Computed values

MACE-MPA-0 (machine-learned potential) predicts that hexagonal YLiO2 [#194] has a formation energy of -2.97 eV/atom.

DFT (PBEsol) predicts that orthorhombic Fe14AlSi [#65] has a magnetization M of 1.65 μB/atom.

DFT (PBEsol) predicts that orthorhombic NbNi3 [#59] (uniaxial strain ∥ [100]: -2%) has a volume of 11.8 Å³/atom. In experiments on unstrained NbNi3 (Pmmn), the volume is 12.32 Å³/atom (diffraction).

DFT (PBEsol) gives cubic Ba2ZnWO6 [#225] (lattice fixed to that of Sr2ZnWO6) (remark: doubtful) a hole conductivity effective mass (directional harmonic mean) of 0.747 m_0.

vdW-DF-cx predicts that cubic SrWF6 [#225] (I4/m before relaxation) (remark: doubtful: the average over energy may be far from the value at the Fermi level itself, and can even change the other way) has a D(E) averaged from about 0.2 eV below to about 0.2 eV above E_F of 1.967 states/eV per atom.

DFT (PBEsol) gives TiAl5TaRe2 [Cm] (on the lattice of TiAl5TaMn2) a theoretical E_gap of 0.00 eV.

DFT (r2SCAN) predicts that MgZnMo2O8 [P2] (+1.5% shear strain between [010] and [001]) has an average nearest-neighbor distance of 1.855 Å, a shortest center-to-vertex distance in the Mo coordination polyhedron of 1.776 Å and a longest Mo bond length in the first coordination shell of 1.899 Å.

SevenNet-l3i5 (machine-learned potential) predicts that orthorhombic Ag2UO4 [#65] has a formation energy of -1.71 eV/atom.

SCAN gives monoclinic MgLa2FeO6 [#12] a theoretical E_gap of 0.00 eV.

M06-SX gives Cd3Mg3SSe5 [P3m1] a volume of 26.7 Å³/atom.

r2SCAN+D3(BJ) predicts that orthorhombic Mo3WS8 [#44] has a hole conductivity effective mass (directional harmonic mean) of 0.714 m_0.

r2SCAN+rVV10 gives trigonal WPtS3Te [#156] a D(E) averaged from about 0.2 eV below to about 0.2 eV above E_F of 0.395 states/eV per atom.

HSEsol gives monoclinic LiCdInSe3 [#8] (ε_biax = +2% in the (010) plane) a conduction-band effective mass of 0.17 m_0.

SCAN predicts that FeB-type ZrGe has a D(E) averaged from about 0.2 eV below to about 0.2 eV above E_F of 0.220 states/eV per atom.

hybrid DFT (HSE06) gives Cu2InAlSSe3 [P1] a cell length a of 5.658 Å, a unit-cell edge length b of 5.652 Å, a c-axis lattice parameter of 6.872 Å, a density of 4.973 g/cm3 and an average nearest-neighbor distance of 2.362 Å.

rev-vdW-DF2 predicts that MnTe2 [Cmce] (-0.8% biaxial strain in the (001) plane) has a cell length a of 3.751 Å, a unit-cell edge length b of 6.394 Å, a c-axis lattice parameter of 12.75 Å, a density of 6.739 g/cm3, an average nearest-neighbor distance of 2.649 Å and a shortest center-to-vertex distance in the Mn coordination polyhedron of 2.649 Å. As measured, unstrained MnTe2 (Pa-3) has a density of 6.15 g/cm³ (from lattice constant).